First-principles data

When TiAlSi in P3212 is calculated with HSE06 hybrid DFT (remark: doubtful: it includes the strain energy of another functional's geometry), the ΔE_f is -0.35 eV atom⁻¹.
We ran r²SCAN+rVV10 on CuAu₂ in #12 and found that its average volume per atom is 15.3 Å³ per atom.
We ran MACE-MPA-0 (machine-learned potential) on BaNiO3 in P63mc (+2.4% uniaxial strain along [1-100], other dimensions held) and found that its E_strain is 4.104 meV/atom and its uniaxial normal stress (compression negative) is 3.968 GPa.
We ran GGA-PBEsol on Sn₂LaKO₆ in #44 (remark: without LO-TO splitting) and found that its highest optical phonon frequency at Γ is 725 1/cm.
We ran r2SCAN meta-GGA on ScAlN2 in P4/mmm (+2.4% biaxial strain in the (001) plane) and found that its E_strain is 14.74 meV/atom and its average in-plane normal stress (+ tensile, − compressive) is 9.530 GPa.
We ran r2SCAN meta-GGA on AlZnBTe₄ in #82 and found that its lowest zone-centre optic mode frequency (negative when imaginary) is 66.24 1/cm, its average high-frequency dielectric constant is 7.921, its polarization-averaged long-wavelength refractive index is 2.814 and its double refraction (n_e − n_o) is 0.029.
We ran HSE06 hybrid DFT on TiMgNa₂Se₄ in #82 (P = 1 GPa) and found that its average volume per atom is 27.9 Å³ per atom.
We ran B3LYP on 1T-hafnium disulfide in #164 (P = 6 GPa) and found that its theoretical minimum direct energy gap is 2.872 eV.
We ran rMS-RPBEl on ZnCd₂MgS₃O in #6 and found that its directionally averaged hole effective mass (harmonic mean) is 0.526 mₑ.
We ran GGA-PBEsol on MoRe₂Ti in #225 and found that its mean density of states in a window of roughly ±0.2 eV centred on E_F is 0.401 states/eV per atom, its average band velocity magnitude at E_F is 4.187 10⁵ m/s, its directionally averaged bare plasma frequency is 4.148 eV and its (ρλ)_avg over directions is 16.82 10⁻¹⁶ Ω m².
When Pb₄PtPd₃ in #6 is calculated with r2SCAN meta-GGA (remark: without LO-TO splitting), the highest optical phonon frequency at Γ is 140 1/cm.
We ran r2SCAN meta-GGA on InPS4 in I-4 and found that its theoretical VBM–CBM gap is 2.89 eV. In the lab, it shows a band gap of 3.44 eV.
When SbAlO3 in R3m is calculated with HLE17, the theoretical VBM–CBM gap is 3.92 eV.
When CoW₂Ta₃ in #123 is calculated with GGA-PBEsol, the mean density of states in a window of roughly ±0.2 eV centred on E_F is 0.846 states/eV per atom, the shear modulus (VRH average) is 80.85 GPa, the aggregate Young's modulus Y (VRH) is 219.3 GPa, the elastic stiffness constant C11 is 377.0 GPa, the elastic stiffness constant C12 is 218.6 GPa and the elastic stiffness constant C13 is 172.7 GPa.
We ran DD-r²SCANH on Ag2ZnSiS4 in I-4 and found that its theoretical VBM–CBM gap is 3.26 eV. Measurements on Ag2ZnSiS4 (Pc) find an optical gap of 3.28 eV (at an unstated temperature, by diffuse reflectance spectroscopy).
When Y₃MgO in #221 is calculated with MACE-MPA-0 (machine-learned potential) (remark: without LO-TO splitting), the highest optical phonon frequency at Γ is 328 1/cm.
When Sr2IrRuFe2Ge4 in C222 is calculated with r2SCAN meta-GGA, the ΔE_f is -0.43 eV atom⁻¹.
We ran BLYP on Au₂Y₃Ge in #123 and found that its mean density of states in a window of roughly ±0.2 eV centred on E_F is 0.790 states/eV per atom.
We ran PET-OMAD-S (machine-learned potential) on HfV3P2 in I4mm (-1.5% biaxial strain in the (110) plane) and found that its average volume per atom is 13.3 Å³ per atom.
When Ga₂La₄O in #139 is calculated with r2SCAN meta-GGA, the mean density of states in a window of roughly ±0.2 eV centred on E_F is 0.615 states/eV per atom.
When Al₂Ga₄As₅P in #8 is calculated with GGA-PBEsol, the electron band mass is 0.11 mₑ.
We ran optPBE-vdW on Cd₂BaO₃ in #164 and found that its electron band mass is 0.24 mₑ.
When Ga₂Sb in #194 (uniaxial [0001] strain of -1.2%) is calculated with SCAN, the uniaxial normal stress (compression negative) is -0.333 GPa.
When Be2Hg2STe3 in Pmm2 (-2% biaxial strain in the (001) plane) is calculated with PET-OMAD-S+D3(BJ) (machine-learned potential), the average volume per atom is 24.2 Å³ per atom.